DFT results

Formula & Symmetry & Case & measured & Method & Remark & Theoretical direct band gap [eV] \\
\hline
ferroelectric sodium nitrite(010) surface & - & slab thickness = 10.8 Å & bulk NaNO2 (Imm2): optical gap = 3.14 eV (293.15 K, optical absorption edge) & LAK & - & 2.461 \\
α-quartz silicon dioxide(0001) surface & #154 & slab thickness = 7.3 Å & bulk SiO2 (P42/mnm): optical gap = 8.75 eV (single crystal, 290 K, optical absorption threshold) & HSE06@PBE & - & 5.583 \\
copper germanium selenide(010) surface & #9 & slab thickness = 17.9 Å & bulk Cu2GeSe3 (Cc): band gap = 0.81 eV (300 K, optical absorption edge) & PBEsol+D3(BJ) & doubtful: the gap is so narrow that the bands may be crossed or inverted & 0.144 \\
Ga$_{5}$InSeTe$_{5}$ & #8 & 2D slab, 1-layer-thick film & - & HSE06@PBE & - & 1.936 \\
rutile stannic oxide(100) surface & - & slab thickness = 12.1 Å & bulk SnO2 (rutile, P42/mnm): band gap = 3.5 eV & DFT-r2SCAN & - & 2.163 \\
Br$_{2}$Cl$_{3}$Na$_{5}$(100) surface & #12 & slab thickness = 18.2 Å & - & DFT-PBEsol & - & 4.429 \\
BrClRb$_{2}$(110) surface & #123 & slab thickness = 11.6 Å & - & DFT-r2SCAN & - & 4.649 \\
niobium mononitride(110) surface & #109 & slab thickness = 7.1 Å & - & DFT-PBEsol & doubtful: the gap is so narrow that the bands may be crossed or inverted & 0.165 \\